Simulation summary

Q: What does PBEsol give for LiCu<sub>2</sub>Si [Fm-3m]?
A: The density of electronic states g(E) within roughly 0.2 eV on either side of the Fermi level is 0.222 states/eV per atom, the mean magnitude of the group velocity on the Fermi surface is 10.70 10⁵ m/s, the G<sub>H</sub> is 61.81 GPa, the Young's modulus (Voigt–Reuss–Hill average) is 157.9 GPa, the elastic modulus C<sub>11</sub> is 154.2 GPa and the elastic modulus C<sub>12</sub> is 99.93 GPa.

Q: What does r²SCAN+D3(BJ) give for CaC2-I [I4/mmm] (at 10 GPa)?
A: The calculated direct band gap is 2.317 eV.

As measured, unstrained NbSiAs (P4/nmm) has a volume of 16.04 Å³/atom (diffraction).
Task: estimate the PBEsol result for NbSiAs [P4/nmm] (under biaxial strain of -2% in the (001) plane).
Answer: average volume per atom 15.4 Å³ per atom

As measured, unstrained Si (diamond, Fd-3m) has a smallest direct gap of 3.4 eV (approximate).
Task: estimate the GW (G0W0@PBE) result for hexagonal diamond Si [P63/mmc] (+3% biaxial strain in the (0001) plane).
Answer: calculated direct band gap 1.090 eV

Experimentally, Ru (P63/mmc) at ambient pressure has a volume of 13.57 Å³/atom (diffraction).
Task: estimate the EAM (force field) result for hcp Ru [P63/mmc] (at 6 GPa).
Answer: average volume per atom 13.4 Å³ per atom

Q: What does r²SCAN give for HfNbCN [P3m1]?
A: The formation energy from the elements is -1.21 eV per atom.

Q: What does r²SCAN give for ordered Mg<sub>0.5</sub>Zn<sub>0.5</sub>Se [P3m1]?
A: The average electron effective mass is 0.16 m0.

Task: estimate the PBEsol result for YAu [Pm-3m] (constrained to the YCu lattice).
Answer: elastic modulus C<sub>44</sub> 56.10 GPa, orientationally averaged unscreened plasma frequency 5.966 eV, direction-averaged resistivity scaling figure of merit (ρ<sub>0λ</sub>) 9.763 10⁻¹⁶ Ω m², ν (Hill average) 0.377, longitudinal wave velocity of the polycrystalline aggregate 4.153 km s⁻¹ and shear sound speed (polycrystalline) 1.845 km s⁻¹

Q: What does MACE-MPA-0 (machine-learned potential) give for CaF2-type cobalt disilicide (20 GPa)?
A: The lowest zone-center optical phonon frequency (negative if imaginary) is 367.9 cm-1.

Q: What does PBE give for Cd2SSe [P-4m2] (-2.4% biaxial strain in the (001) plane)?
A: The average electron effective mass is 0.08 m0.

Q: What does PBEsol give for rock-salt BaS [Fm-3m] (-1.6% biaxial strain in the (110) plane)?
A: The G<sub>H</sub> is 27.25 GPa, the Young's modulus (Voigt–Reuss–Hill average) is 69.34 GPa, the strain energy E<sub>s</sub> is 5.015 meV/atom, the average in-plane stress (σ<sub>xx</sub> + σ<sub>yy</sub>)/2 (tensile > 0) is -1.480 GPa and the ν (Hill average) is 0.272.

When unstrained GaAs (F-43m) is measured, the longitudinal speed of sound is 5.24 km/s and the transverse speed of sound is 3.35 km/s (300 K). When unstrained GaAs (zincblende, F-43m) is measured, the Debye temperature is 355 K.
Q: What does PBEsol give for ZB gallium arsenide (uniaxial strain ε = -2.4% along [110])?
A: The longitudinal wave velocity of the polycrystalline aggregate is 4.957 km s⁻¹, the shear sound speed (polycrystalline) is 2.843 km s⁻¹ and the Debye temperature from elastic constants is 333.6 K.

As measured, BeSe (F-43m) at ambient pressure has a bulk modulus of 92.2 GPa.
Task: estimate the PBEsol result for zinc-blende BeSe [F-43m] (at 5 GPa).
Answer: bulk modulus 99 GPa

When unstrained C (Fd-3m) is measured, the volume is 5.67 Å³/atom (313 K, diffraction).
Task: estimate the LDA result for carbon [Fd-3m] (under biaxial strain of -1% in the (001) plane).
Answer: average volume per atom 5.4 Å³ per atom

Q: What does r²SCAN give for niobium phosphide [P-6m2]?
A: The density of electronic states g(E) within roughly 0.2 eV on either side of the Fermi level is 0.219 states/eV per atom, the mean magnitude of the group velocity on the Fermi surface is 3.408 10⁵ m/s, the orientationally averaged unscreened plasma frequency is 2.189 eV, the in-plane Drude plasma frequency is 1.929 eV, the c-axis Drude plasma frequency is 2.634 eV and the direction-averaged resistivity scaling figure of merit (ρ<sub>0λ</sub>) is 44.69 10⁻¹⁶ Ω m².

Measurements on unstrained BAs (F-43m) find a volume of 13.63 Å³/atom (diffraction).
Q: What does PBEsol give for zincblende boron arsenide (under biaxial strain of -2.4% in the (111) plane)?
A: The average volume per atom is 13.0 Å³ per atom.

When unstrained Ti (P63/mmc) is measured, the volume is 17.66 Å³/atom (diffraction).
Task: estimate the LDA result for omega-phase titanium (uniaxial strain ε = +1% along [1-100]).
Answer: average volume per atom 15.9 Å³ per atom

Experiment gives ZnAl2O4 (Fd-3m) at ambient pressure a volume of 9.44 Å³/atom (diffraction).
Q: What does PET-OMat-S (machine-learned potential) give for zinc aluminate spinel [Fd-3m] (6 GPa)?
A: The average volume per atom is 9.5 Å³ per atom.

Task: estimate the PBEsol result for hexagonal tantalum diboride (remark: doubtful; without LO-TO splitting).
Answer: highest-frequency Γ mode without LO–TO splitting 824 cm-1

Task: estimate the PBE result for Na8S3O [Pm-3m] (remark: doubtful).
Answer: directionally averaged hole effective mass (harmonic mean) 1.226 m0

Experimentally, unstrained SrS (Fm-3m) has a bulk modulus of 58 GPa (powder).
Q: What does PBEsol give for rocksalt strontium sulfide (under biaxial strain of -0.75% in the (001) plane)?
A: The bulk modulus is 56 GPa.

Q: What does PBEsol give for niccolite (nickel arsenide) (uniaxial strain ε = +0.75% along [0001])?
A: The lowest zone-center optical phonon frequency (negative if imaginary) is 117.9 cm-1.

Q: What does PBEsol give for TiTaW<sub>2</sub> [P4mm]?
A: The Debye temperature from elastic constants is 292.3 K.

Q: What does PBEsol+D3(BJ) give for InAlN2 [P3m1]?
A: The average electron effective mass is 0.14 m0.

Q: What does MACE-MPA-0 (machine-learned potential) give for LuS [Fm-3m] (on the lattice of LaS)?
A: The bulk modulus is 26 GPa.

Task: estimate the r²SCAN result for TaN [P-62m].
Answer: density of electronic states g(E) within roughly 0.2 eV on either side of the Fermi level 0.085 states/eV per atom, orientationally averaged unscreened plasma frequency 3.252 eV, in-plane Drude plasma frequency 3.266 eV, c-axis Drude plasma frequency 3.224 eV, direction-averaged resistivity scaling figure of merit (ρ<sub>0λ</sub>) 36.08 10⁻¹⁶ Ω m² and resistivity–mean free path product in the basal plane 34.67 10⁻¹⁶ Ω m²

Q: What does CHGNet 0.3.0 (machine-learned potential) give for zincblende Si<sub>0.5</sub>Ge<sub>0.5</sub> (under biaxial strain of -0.5% in the (001) plane)?
A: The strain energy E<sub>s</sub> is 0.074 meV/atom and the average in-plane stress (σ<sub>xx</sub> + σ<sub>yy</sub>)/2 (tensile > 0) is -0.177 GPa.

Task: estimate the PBE+D3(BJ) result for dicalcium nitride [R-3m] (+1.5% (0001) biaxial strain, out-of-plane dimension fixed).
Answer: density of electronic states g(E) within roughly 0.2 eV on either side of the Fermi level 0.309 states/eV per atom and mean magnitude of the group velocity on the Fermi surface 4.509 10⁵ m/s

Q: What does PBEsol give for L10 AuCu [P4/mmm] (+1.5% biaxial strain in the (001) plane)?
A: The lowest zone-center optical phonon frequency (negative if imaginary) is 162.2 cm-1.

Q: What does PBEsol give for CdZn2SSe2 [I-4m2] (on the lattice of MgZn2SSe2) (remark: doubtful)?
A: The orientationally averaged electronic relative permittivity ε<sub>r</sub>,∞ is 7.152 and the n<sub>∞</sub> (orientational average) is 2.674.

Task: estimate the PBE+D3 result for GaB<sub>3</sub>P<sub>4</sub> [P-43m].
Answer: directionally averaged hole effective mass (harmonic mean) 0.245 m0

Task: estimate the PBE result for CaAl2Ge2 [P-3m1].
Answer: density of electronic states g(E) within roughly 0.2 eV on either side of the Fermi level 0.115 states/eV per atom